DFT results

formula	space group	case	method	remark	result	observed
GeZrO4	P2_1/c	-	GGA-PBE	-	volume 11.4 Å³ per atom	GeZrO4 (I41/a): volume 10.41 Å³/atom (diffraction)
pyrite-type PdS2	Pa-3	-	SevenNet-0 (machine-learned potential)	-	volume 17.3 Å³ per atom	PdS2 (Pbca): volume 18.99 Å³/atom (diffraction)
Ir2NiRhAl8	C222	-	GGA-PBEsol	-	energy of formation -0.58 eV per atom	-
SnSiO4	P2_1/c	uniaxial strain ∥ [100]: +2%, transverse dimensions constant	TPSS	-	mean electron mass 0.27 electron masses	-
8H-zinc(II) sulfide	-	(0001) biaxial strain, ε = +1.6%	Stillinger-Weber (force field)	-	energy relative to the unstrained cell 2.930 meV/atom; mean in-plane stress, positive in tension 1.479 GPa	-
alpha-Ti	P63/mmc	+1.5% uniaxial strain along [1-100]	PET-OMAD-S (machine-learned potential)	-	volume 16.8 Å³ per atom	unstrained Ti (P63/mmc): volume 17.66 Å³/atom (diffraction)
CdZnSSe	P3m1	-	vdW-DF-cx	without LO-TO splitting	top optical phonon 286 cm⁻¹	-
MoAs	P63/mmc	-	r²SCAN	-	density of states within about 0.2 eV of the Fermi level 0.478 states/eV per atom; mean Fermi velocity 5.437 10⁵ m/s	-
YInN2	R-3m	-	GGA-PBE	without LO-TO splitting	top optical phonon 528 cm⁻¹	-
VTaC2	P4/mmm	-	GGA-PBE	-	elastic constant C13 114.5 GPa; elastic constant C33 694.8 GPa; elastic constant C44 180.0 GPa	-
α-copper indium selenide	-	(001) biaxial strain, ε = -0.75%	GGA-PBEsol	-	lattice constant a 5.724 Å; lattice constant c 11.72 Å; density 5.816 g/cm³; mean distance to the nearest neighbour 2.448 Å; shortest distance from Se to its first shell of neighbours 2.392 Å; longest distance from Se to its first shell of neighbours 2.615 Å	unstrained CuInSe2 (chalcopyrite, I-42d): a = 5.79, c = 11.62 Å, density 5.77 g/cm³
Mn3InN	Pm-3m	-	GGA-PBEsol	-	density 8.653 g/cm³; mean distance to the nearest neighbour 2.076 Å; lattice constant a 3.834 Å; mean distance from the Mn site to its 2 nearest neighbours 1.917 Å	a = 4.021 Å (cubic, 298 K)
Mg2CdZn3O6	Pmmm	(001) biaxial strain, ε = +1.6%	PET-OMat-S (machine-learned potential)	-	volume 10.9 Å³ per atom	-
clinopyroxene magnesium metagermanate	-	-	PET-MAD-S 1.6+D3(BJ) (machine-learned potential)	-	volume 10.7 Å³ per atom	volume 10.88 Å³/atom (293 K, diffraction)
Tl3AsSe3	R3m	+2% biaxial strain in the (10-10) plane	HSE06@PBE	-	calculated smallest direct gap 1.508 eV	unstrained Tl3AsSe3 (R3m): band gap 1.3 eV
Li2Sr2Mg2O5	P-3m1	-	GGA-PBE	-	volume 12.1 Å³ per atom	-
ZnGeN2	R3m	-	GGA-PBEsol	-	bulk modulus 163 GPa	-
As3Se2S	P-3m1	at 10 GPa	GGA-PBEsol	-	density of states within about 0.2 eV of the Fermi level 0.450 states/eV per atom	-
HfSiCSn	P3m1	-	LDA	doubtful: it includes the strain energy of another functional's geometry	energy of formation 0.30 eV per atom	-
Cd2Zn3Se5	R3m	-	SevenNet-l3i5+D3(BJ) (machine-learned potential)	-	volume 25.0 Å³ per atom	-
HgZnS2	R3m	(11-20) biaxial strain, ε = -0.8%	Stillinger-Weber (force field)	-	volume 22.1 Å³ per atom	-
Cd6S5Se	P3m1	(10-10) biaxial strain, ε = +0.8%	Stillinger-Weber (force field)	-	energy relative to the unstrained cell 1.292 meV/atom; mean in-plane stress, positive in tension 1.021 GPa	-
Sr3AsSb	Pm-3m	pressure: 1.5 GPa	PET-OMat-S (machine-learned potential)	-	volume 38.2 Å³ per atom	-
zincblende cadmium(II) selenide	-	-	WC	-	volume 28.0 Å³ per atom	CdSe (P63mc): volume 28.05 Å³/atom (diffraction)
TaMoS2Se2	P-6m2	(0001) biaxial strain, ε = +2.4%	rev-vdW-DF2	-	density of states within about 0.2 eV of the Fermi level 0.462 states/eV per atom; energy relative to the unstrained cell 16.29 meV/atom; mean in-plane stress, positive in tension 5.225 GPa	-
LaGaSe3	Pm-3m	-	GGA-PBE	-	density 5.905 g/cm³; mean distance to the nearest neighbour 2.709 Å; lattice constant a 5.004 Å; shortest distance from Ga to another atom 2.502 Å	-
indium(II) telluride	P6_3/mmc	at the lattice parameters of InSe	LDA	doubtful	shear modulus (Hill average) 21.80 GPa; Young's modulus (Hill average) 59.16 GPa; elastic constant C11 94.06 GPa; elastic constant C12 50.87 GPa; elastic constant C13 50.07 GPa; elastic constant C33 138.1 GPa	-
W2MoSi6	C222	uniaxial strain ∥ [100]: +4.5%, transverse dimensions constant	HSE	-	calculated band gap 0.34 eV	-
InScO3	P3m1	-	PBE+D3(BJ)	-	shear modulus (Hill average) 28.84 GPa; Young's modulus (Hill average) 79.23 GPa; elastic constant C11 230.3 GPa; elastic constant C12 140.5 GPa; elastic constant C13 83.49 GPa	-
PtIrSi2	P21/m	-	SevenNet-l3i5 (machine-learned potential)	-	lowest optical phonon at the zone centre (negative if imaginary) 22.26 cm⁻¹	-
CsO3Cl	Pnma	+3.6% biaxial strain in the (001) plane	r²SCAN	-	hole mass (harmonic mean over directions) 4.987 m_e	-
B19′ NiTi	-	-	GGA-PBEsol	-	volume 13.3 Å³ per atom	volume 13.68 Å³/atom (diffraction)